## ZnWO4, isolated sheet
LDA results
E_vac − E_CBM: 4.51 eV

## Li2NiTiS4 (P2/m)
GGA-PBEsol results
net magnetization: 0.05 μB per atom

## Cd2SeS (P-4m2)
PET-MAD-S 1.6+D3(BJ) (machine-learned potential) results
Hill-averaged shear modulus GH: 14.30 GPa
Young's modulus E in the Hill approximation: 39.57 GPa
elastic tensor component C11: 81.99 GPa
elastic tensor component C12: 37.32 GPa
elastic tensor component C13: 51.25 GPa
elastic tensor component C33: 65.94 GPa

## In2GaSb3 (P3m1), +3% biaxial strain in the (0001) plane
MACE-MPA-0 (machine-learned potential) results
cell volume per atom: 35.5 A^3/atom

## CsCl-type CsH (Pm-3m), [110], [001] shear strain component = +2.25%
GGA-PBE results
ε(0): 18.2

## AuIn (P3m1), -3% equibiaxial strain in (0001), other strain components zero
PBE+D3 results
electronic DOS in a window of about ±0.4 eV centered on the Fermi energy: 0.330 states/eV per atom

## WMoSi4 (C2/m), under biaxial strain of +2.25% in the (001) plane
r²SCAN results
electronic DOS in a window of about ±0.2 eV centered on the Fermi energy: 0.095 states/eV per atom

## WAlN2 (P63/mmc)
LDA results
calculated band gap Eg: 0.00 eV

## MnP-type PtGe (Pnma)
r²SCAN results
remark: doubtful: it includes the strain energy of another functional's geometry
ΔEf: -0.48 eV atom⁻¹
experiment: formation enthalpy = -91 kJ/mol (by direct synthesis calorimetry)

## MgZnO2 (P3m1), uniaxial [11-20] strain of +3%, laterally clamped
GGA-PBEsol results
strain energy: 6.130 meV per atom
applied uniaxial stress (σ > 0 for tension): 5.735 GPa

## HfZr3O8 (P-42m), under biaxial strain of -2% in the (110) plane
HSE results
calculated band gap Eg: 5.73 eV

## Na2ZnHfO4 (C2/m)
r²SCAN results
cell volume per atom: 11.5 A^3/atom

## Ta3NbN4O4 (Cm)
GLLB-SC results
remark: doubtful
harmonic mean of the directional hole effective masses: 1.462 m0

## BiIn2SbTe6, isolated sheet, uniaxial strain of +2% parallel to the shortest primitive vector, no Poisson relaxation
GGA-PBEsol results
remark: doubtful
E_vac − E_CBM: 5.20 eV

## wurtzite LiI, under biaxial strain of -2.25% in the (0001) plane
PBE+D3 results
harmonic mean of the directional hole effective masses: 0.904 m0

## InAl2AsSb2 (Cm)
r²SCAN results
unit-cell parameter a: 14.38 Å
unit cell dimension b: 4.330 Å
length of lattice vector c: 6.132 Å
density: 4.675 g/cm3
⟨dNN⟩: 2.575 Å
cell angle beta (conventional cell): 114.9 degrees